Compound; Symmetry; System; Theory; Result; experimental value
Ru2TaVO8; Imm2; -1.2% biaxial strain in the (010) plane; r2SCAN; "a-axis length 6.528 Å; cell length b 6.706 Å; c 5.678 Å; ρ 7.509 g/cc; avg. NN distance r_NN 1.919 Å; shortest V nearest-neighbour distance 1.825 Å"; -
Sc6BC; P2/m; -; r2SCAN; "a-axis length 6.073 Å; cell length b 3.252 Å; c 8.469 Å; ρ 2.941 g/cc; avg. NN distance r_NN 2.534 Å; conventional unit-cell parameter β 99.06 degrees"; -
Pd4Ag2Hg; Immm; -; r2SCAN; "a-axis length 2.936 Å; cell length b 3.827 Å; c 20.28 Å; ρ 12.27 g/cc; avg. NN distance r_NN 2.807 Å"; -
BiCoY6Sb; P-6; -; r2SCAN; "a-axis length 8.312 Å; c 4.118 Å; ρ 6.220 g/cc; avg. NN distance r_NN 3.059 Å; shortest Sb nearest-neighbour distance 3.236 Å; longest Sb bond length in the first coordination shell 3.264 Å"; -
Ce3Co2Zn2; C2/m; at 9 GPa; r2SCAN; "a-axis length 10.91 Å; cell length b 3.180 Å; c 7.330 Å; ρ 9.023 g/cc; avg. NN distance r_NN 2.509 Å; shortest Ce nearest-neighbour distance 2.580 Å"; -
Co2RhMgC; P4/mmm; (001) biaxial strain, ε = +0.75%; PBEsol; "a-axis length 3.777 Å; c 3.988 Å; ρ 7.502 g/cc; avg. NN distance r_NN 2.066 Å; shortest C nearest-neighbour distance 1.889 Å; longest C bond length in the first coordination shell 1.994 Å"; -
Cd3Ag3Mg2; P-6m2; +1.6% strain applied along the [1-100] axis; r2SCAN; "a-axis length 6.103 Å; c 4.775 Å; ρ 7.728 g/cc; avg. NN distance r_NN 2.956 Å; shortest Mg nearest-neighbour distance 2.946 Å; longest Mg bond length in the first coordination shell 3.063 Å"; -
VZrTiTe6; Cm; -; r2SCAN+rVV10; "a-axis length 14.87 Å; cell length b 3.813 Å; c 9.441 Å; ρ 6.266 g/cc; avg. NN distance r_NN 2.778 Å; conventional unit-cell parameter β 108.9 degrees"; -
ZrTiSnS6; R3; +1% biaxial strain in the (0001) plane; HSE06+D3; "a-axis length 6.260 Å; c 17.92 Å; ρ 3.688 g/cc; avg. NN distance r_NN 2.470 Å; shortest Ti nearest-neighbour distance 2.443 Å; longest Ti bond length in the first coordination shell 2.443 Å"; -
Cu2AuSn4; R-3m; at 2.5 GPa; r2SCAN; "a-axis length 4.330 Å; c 26.71 Å; ρ 9.177 g/cc; avg. NN distance r_NN 2.692 Å; average distance from the Cu site to its 8 nearest neighbors 2.719 Å"; -
ReTa4; I4/m; under 5 GPa; r2SCAN; "a-axis length 7.306 Å; c 3.175 Å; ρ 17.83 g/cc; avg. NN distance r_NN 2.748 Å; shortest Ta nearest-neighbour distance 2.748 Å; longest Ta bond length in the first coordination shell 3.338 Å"; -
NaKFrSb; P-3m1; -; HSE06; "a-axis length 5.661 Å; c 12.77 Å; ρ 3.813 g/cc; avg. NN distance r_NN 3.536 Å"; -
ZnCu2GeTe4; I-42m; -; r2SCAN; "a-axis length 6.025 Å; c 11.99 Å; ρ 5.919 g/cc; avg. NN distance r_NN 2.580 Å; shortest Te nearest-neighbour distance 2.554 Å; longest Te bond length in the first coordination shell 2.667 Å"; a = 5.977, c = 11.883 Å (stannite, 300 K), density 6.067 g/cm³ (stannite, 300 K, X-ray)
BaAlInPo4; I222; -; r2SCAN; "a-axis length 7.115 Å; cell length b 8.746 Å; c 8.941 Å; ρ 6.656 g/cc; avg. NN distance r_NN 2.907 Å"; -
rock salt SnS; -; under 4.5 GPa; r2SCAN; "a-axis length 5.683 Å; ρ 5.457 g/cc; avg. NN distance r_NN 2.841 Å; shortest S nearest-neighbour distance 2.841 Å; longest S bond length in the first coordination shell 2.841 Å; volume change -6.481 %"; "SnS (Fm-3m) at ambient pressure: a = 5.8 Å (diffraction); SnS (Pnma) at ambient pressure: density 5.08 g/cm³ (288 to 298 K)"
ordered MnAlSi0.75Ge0.25; I4mm; FM state; PBEsol; "a-axis length 5.394 Å; c 11.47 Å; ρ 4.823 g/cc; avg. NN distance r_NN 2.445 Å"; -
HfSrO3; Cmcm; -2% strain applied along the [100] axis; HSE06; "a-axis length 5.804 Å; cell length b 12.45 Å; c 5.716 Å; ρ 5.051 g/cc; avg. NN distance r_NN 2.036 Å; shortest O nearest-neighbour distance 1.859 Å"; unstrained HfSrO3 (perovskite): density 7.74 g/cm³ (from unit-cell volume)
Cd3SSe2; P3m1; -; r2SCAN; "a-axis length 4.278 Å; c 20.98 Å; ρ 5.264 g/cc; avg. NN distance r_NN 2.606 Å"; -
ZnBa3O4; R-3c; -; PBEsol; "a-axis length 7.827 Å; c 16.36 Å; ρ 6.214 g/cc; avg. NN distance r_NN 2.302 Å"; -
MnTeS2; R-3m; (0001) biaxial strain, ε = -1%; PBEsol; "a-axis length 3.317 Å; c 23.64 Å; ρ 5.455 g/cc; avg. NN distance r_NN 2.388 Å; shortest S nearest-neighbour distance 2.288 Å; longest S bond length in the first coordination shell 2.288 Å"; -
SnCr3; Pm-3n; -; PBEsol; "a-axis length 4.734 Å; ρ 8.601 g/cc; avg. NN distance r_NN 2.437 Å"; -
ordered Cd0.2Mg0.2Zn0.6O; P1; +1.2% strain applied along the [010] axis; HSE06; "a-axis length 4.669 Å; cell length b 5.784 Å; c 5.696 Å; ρ 5.358 g/cc; avg. NN distance r_NN 2.001 Å; shortest O nearest-neighbour distance 1.966 Å"; -
Sn3S3Se2Te; P3m1; (0001) biaxial strain, ε = +0.8%; r2SCAN+D3(BJ); "a-axis length 3.809 Å; c 18.46 Å; ρ 5.281 g/cc; avg. NN distance r_NN 2.677 Å; shortest Te nearest-neighbour distance 2.897 Å; longest Te bond length in the first coordination shell 2.897 Å"; -
NaAs3O4I2; Amm2; under 8 GPa; HSE06; "a-axis length 5.070 Å; cell length b 5.093 Å; c 11.94 Å; ρ 6.090 g/cc; avg. NN distance r_NN 2.217 Å; shortest O nearest-neighbour distance 1.930 Å"; -
Sn2In2Au5; P-3m1; under 2 GPa; PBEsol; "a-axis length 4.313 Å; ρ 12.89 g/cc; avg. NN distance r_NN 2.792 Å; shortest Au nearest-neighbour distance 2.741 Å; volume change -2.714 %"; -
Bi2SnMg; I-42d; -; r2SCAN; "a-axis length 6.730 Å; c 13.30 Å; ρ 6.186 g/cc; avg. NN distance r_NN 2.893 Å; shortest Mg nearest-neighbour distance 2.884 Å; longest Mg bond length in the first coordination shell 2.884 Å"; -
Sr2SnO4; Fddd; -; r2SCAN; "a-axis length 6.841 Å; cell length b 11.02 Å; c 13.12 Å; ρ 4.809 g/cc; avg. NN distance r_NN 2.113 Å"; -
La2CuO4; Cmce; -; r2SCAN; "a-axis length 5.312 Å; cell length b 13.12 Å; c 5.472 Å; ρ 7.059 g/cc; avg. NN distance r_NN 2.149 Å; shortest O nearest-neighbour distance 1.911 Å"; a = 5.351 Å (295 K, powder XRD, on the paper's own axes), density 7.03 g/cm³ (single crystal, annealed in N2)
ordered NaMg0.5Hg0.5F3; R3; -; r2SCAN; "a-axis length 5.555 Å; c 30.11 Å; ρ 4.765 g/cc; avg. NN distance r_NN 2.067 Å"; -
HfTi3Si2Ge2; Pm; +0.5% uniaxial strain along [001]; r2SCAN; "a-axis length 5.101 Å; cell length b 3.709 Å; c 6.750 Å; ρ 6.807 g/cc; avg. NN distance r_NN 2.546 Å; shortest Si nearest-neighbour distance 2.403 Å"; -
SnV2; I4/mmm; -; r2SCAN; "a-axis length 3.257 Å; c 8.882 Å; ρ 7.774 g/cc; avg. NN distance r_NN 2.644 Å"; -
ordered Cd0.2Hg0.8Se0.6S0.2Te0.2; C222_1; (010) biaxial strain, ε = +2%; r2SCAN; "a-axis length 6.346 Å; cell length b 29.81 Å; c 6.346 Å; ρ 7.255 g/cc; avg. NN distance r_NN 2.646 Å; shortest Te nearest-neighbour distance 2.817 Å"; -